## HfZrZnIn (space group I4/mmm), pressurized to 15 GPa
DFT-PBEsol results
cell volume per atom: 17.3 Å3/atom

## TiTaCo2Si2 (space group Amm2), biaxial ε_∥ = -2.4%, (010) plane
rev-vdW-DF2 results
cell volume per atom: 13.0 Å3/atom

## YAlC (space group Cmcm)
PET-OMat-S (machine-learned potential) results
cell volume per atom: 16.4 Å3/atom

## Ag4IClBr2 (space group I-4)
DFT (LDA) results
cell volume per atom: 28.2 Å3/atom

## SnWO5 (space group Amm2)
DFT (LDA) results
cell volume per atom: 13.9 Å3/atom

## zinc monoselenide (space group P42/mnm)
WC results
cell volume per atom: 23.5 Å3/atom
measured: ZnSe (F-43m): volume = 22.55 Å³/atom (diffraction)

## BeCd5Te6 (space group R3)
DFT-PBEsol results
cell volume per atom: 31.7 Å3/atom

## Cu2AgZn (space group Pm)
BEEF-vdW results
cell volume per atom: 14.5 Å3/atom

## Ti2SiMoC4 (space group P3m1)
PET-OMat-S (machine-learned potential) results
cell volume per atom: 12.5 Å3/atom

## Y2AgAl7 (space group P-4m2)
OFR2 results
cell volume per atom: 19.3 Å3/atom

## Ca2Rh2Zn (space group Immm)
HISS results
remark: doubtful: it relaxed to a cell whose proportions differ from the given one's by over 8%
cell volume per atom: 20.1 Å3/atom

## D019 WCo3 (space group P63/mmc), -3% biaxial strain in the (10-10) plane
CHGNet 0.3.0 (machine-learned potential) results
cell volume per atom: 11.3 Å3/atom
measured: unstrained WCo3 (P63/mmc): volume = 11.69 Å³/atom (diffraction)

## cristobalite-type AlPO4 (space group I-4), -2% biaxial strain in the (001) plane
DFT (LDA) results
cell volume per atom: 14.8 Å3/atom
measured: unstrained AlPO4 (P3121): volume = 12.89 Å³/atom (diffraction)

## Mo3Rh2Co (space group P-6m2)
PET-OMat-S (machine-learned potential) results
cell volume per atom: 14.3 Å3/atom

## SrTaO3 (space group Imma)
DFT (LDA) results
cell volume per atom: 12.6 Å3/atom

## ordered SrMg0.5Zn0.5 (space group R3m)
DFT (LDA) results
remark: doubtful: it relaxed to a cell whose proportions differ from the given one's by over 8%
cell volume per atom: 34.6 Å3/atom